{"formula": "AgSbS2", "sg": "R3m", "xc": "PBE", "remark": "without LO-TO splitting", "highest-frequency Γ mode without LO–TO splitting [cm⁻¹]": 303}
{"formula": "calcium carbide (CaC2)", "sg": "#2", "case": "starting from P-1 structure 2", "xc": "r2SCAN", "remark": "doubtful: it includes the strain energy of another functional's geometry", "ΔE relative to I4/mmm [meV per atom]": 3.33}
{"formula": "WSSe", "sg": "#8", "case": "biaxially strained by +0.8% in the (100) plane", "xc": "GFN1-xTB (tight binding)", "remark": "doubtful", "conduction-band effective mass [mₑ]": 0.71}
{"formula": "Cd3ZnS3Se", "sg": "#6", "case": "under uniaxial strain of +2.25% in the [010] direction, other dimensions fixed", "xc": "PET-MAD-S 1.6 (machine-learned potential)", "strain energy [meV per atom]": 3.259, "stress along the uniaxial loading direction (positive for tension) [GPa]": 1.872}
{"formula": "rutile-type vanadium(II) fluoride", "xc": "HSE06", "calculated electronic band gap [eV]": 3.07}
{"formula": "hexagonal vanadium disilicide", "xc": "vdW-DF-cx", "formation energy per atom [eV per atom]": -0.53, "measured": "formation enthalpy = -125.52 kJ/mol (298 K)"}
{"formula": "zinc chromite (ZnCr2O4)", "sg": "#227", "case": "biaxially strained by -1.2% in the (001) plane", "xc": "LDA+U", "remark": "not the ground state", "magnetic moment [μB per atom]": 0.86}
{"formula": "Ba2CuMoSe6", "sg": "I4/m", "xc": "r2SCAN+rVV10", "remark": "doubtful: the average over energy may be far from the value at the Fermi level itself, and can even change the other way", "D(E) averaged from about 0.2 eV below to about 0.2 eV above EF [states/eV per atom]": 0.444}
{"formula": "Cu2InAlO4", "sg": "#12", "case": "+1% biaxial (010) strain at constant perpendicular cell length", "xc": "PBE+U+D3", "conduction-band effective mass [mₑ]": 0.43}
{"formula": "VTaO4", "sg": "#36", "xc": "r2SCAN", "remark": "not the ground state", "highest spin magnetic moment among all atomic sites [μB]": 1.570}
{"formula": "W2CGe", "sg": "#194", "xc": "PBEsol", "D(E) averaged from about 0.2 eV below to about 0.2 eV above EF [states/eV per atom]": 0.488}
{"formula": "GePb3C6", "sg": "#8", "xc": "WC", "D(E) averaged from about 0.2 eV below to about 0.2 eV above EF [states/eV per atom]": 0.279}
{"formula": "Ba2SbTaO6", "sg": "#123", "xc": "PBE", "D(E) averaged from about 0.2 eV below to about 0.2 eV above EF [states/eV per atom]": 0.107}
{"formula": "BeZn3Te4", "sg": "P3m1", "xc": "PBEsol", "lowest optical-branch frequency at the BZ center (negative for an imaginary mode) [cm⁻¹]": 33.76}
{"formula": "KNaAl2Te4", "sg": "#97", "case": "under uniaxial strain of +3% in the [001] direction, other dimensions fixed", "xc": "PBE0@PBE", "calculated electronic band gap [eV]": 2.84}
{"formula": "PbRu2ZrO6", "sg": "#123", "xc": "MACE-MPA-0 (machine-learned potential)", "remark": "without LO-TO splitting", "highest-frequency Γ mode without LO–TO splitting [cm⁻¹]": 772}
{"formula": "AgCu5I6", "sg": "Pm", "case": "+0.75% uniaxial strain along [010]", "xc": "SevenNet-l3i5 (machine-learned potential)", "strain energy [meV per atom]": 0.166, "stress along the uniaxial loading direction (positive for tension) [GPa]": 0.243}
{"formula": "Ge2InGaTe5", "sg": "#156", "xc": "rev-vdW-DF2", "calculated density [g/cm3]": 6.324, "mean distance to the closest neighbouring atom [Å]": 2.889, "lattice constant a [Å]": 4.201, "lattice parameter c [Å]": 16.63, "⟨d⟩ from the In site to its 6 NNs [Å]": 3.018}
{"formula": "BaSrZr2O6", "sg": "P4/mmm", "xc": "PBEsol", "calculated minimum vertical band gap [eV]": 3.460}
{"formula": "MnSbS2Br", "sg": "#12", "case": "in the ferromagnetic phase", "xc": "PBE", "magnetic moment [μB per atom]": 1.00}
{"formula": "Ba2SrWO6", "sg": "R-3", "xc": "PBEsol", "lattice constant a [Å]": 6.108, "lattice parameter c [Å]": 14.49, "calculated density [g/cm3]": 6.833, "mean distance to the closest neighbouring atom [Å]": 2.127}
{"formula": "potassium cuprate(III) (KCuO2)", "sg": "#63", "xc": "PBEsol", "remark": "doubtful", "one-third of the trace of the high-frequency dielectric tensor": 3.975, "direction-averaged n(0)": 1.994}
{"formula": "Ga2TeSe", "sg": "#160", "xc": "r2SCAN", "calculated electronic band gap [eV]": 0.88, "measured": "GaTe0.5Se0.5 (alloy, monoclinic, C2/m): band gap = 1.8 eV (nanostructure, photoluminescence)"}
{"formula": "vanadium diselenide (VSe2)", "case": "two-dimensional (2D) nanosheet", "xc": "HSE06", "calculated electronic band gap [eV]": 0.00}